Computed values

- ScNbO3 in Cmc21: r2SCAN calculated electronic band gap 1.82 eV
- tetragonal Rh2WO6 in P4_2/mnm, No. 136: r2SCANh calculated electronic band gap 0.88 eV
- ThCr2Si2-type SrCo2Si2: r2SCAN calculated electronic band gap 0.00 eV
- monoclinic K3Mg2Mn4Zn6P9 in C2/m, No. 12: HSE06 calculated electronic band gap 1.02 eV
- monoclinic BaCo3(P2O7)2 in P2_1/c, No. 14: r2SCAN+U calculated electronic band gap 3.63 eV
- tetragonal vanadium antimonate in I4_1md, No. 109: r2SCANh calculated electronic band gap 1.45 eV
- tetragonal Na2MgF4 in I4/mmm, No. 139: HSE06 calculated electronic band gap 8.23 eV
- SnMoO4 in C2/c: HSE06 calculated electronic band gap 2.83 eV
- Zn2W3O8 in P213: r2SCANh calculated electronic band gap 2.19 eV
- orthorhombic Sr2Ga2Te5 in Pna2_1, No. 33: r2SCAN calculated electronic band gap 1.62 eV
- tetragonal BaMoO3 in P4/mmm, No. 123: r2SCAN+U calculated electronic band gap 0.00 eV
- monoclinic Sr2Al2O5 in C2/c, No. 15: r2SCAN calculated electronic band gap 4.17 eV
- hexagonal TiGa3Si2 in P6_322, No. 182: r2SCAN calculated electronic band gap 0.00 eV
- cubic bismuth sesquioxide in Fd-3m, No. 227: r2SCAN calculated electronic band gap 3.13 eV; vs lab value: Bi2O3 (phase not stated): band gap = 2.8 eV (300 K, direct)
- hexagonal PtTi4N3 in P6_3/mmc, No. 194: r2SCAN calculated electronic band gap 0.00 eV
- monoclinic zinc aluminum sulfide in P2_1, No. 4: r2SCAN calculated electronic band gap 3.63 eV; vs lab value: ZnAl2S4 (spinel, Fd-3m): band gap = 3.42 eV
- brownmillerite-type Sr2Fe2O5 in Ima2, No. 46: r2SCAN+U calculated electronic band gap 2.28 eV; vs lab value: Sr2Fe2O5 (Ima2): band gap = 2.0 eV (film, optical transmission edge)
- Al2GeS in I-42d: HSEsol calculated electronic band gap 1.66 eV
- 1T-Sc2CCl2: HSE06 calculated electronic band gap 1.63 eV
- orthorhombic LaMoN3 in Ama2, No. 40: DD-RSH-CAM with spin-orbit coupling calculated electronic band gap 2.60 eV
- trigonal GdZn3O4 in P-3m1, No. 164: r2SCAN calculated electronic band gap 0.00 eV
- BaCu2S2 in Pnma: r2SCAN calculated electronic band gap 1.33 eV; vs lab value: band gap = 2.3 eV (α)
- rhombohedral BiNbReO6 in R3, No. 146: r2SCANh calculated electronic band gap 1.27 eV
- orthorhombic Mg2FeScMo2O8 in Pmma, No. 51: HSE06 calculated electronic band gap 1.70 eV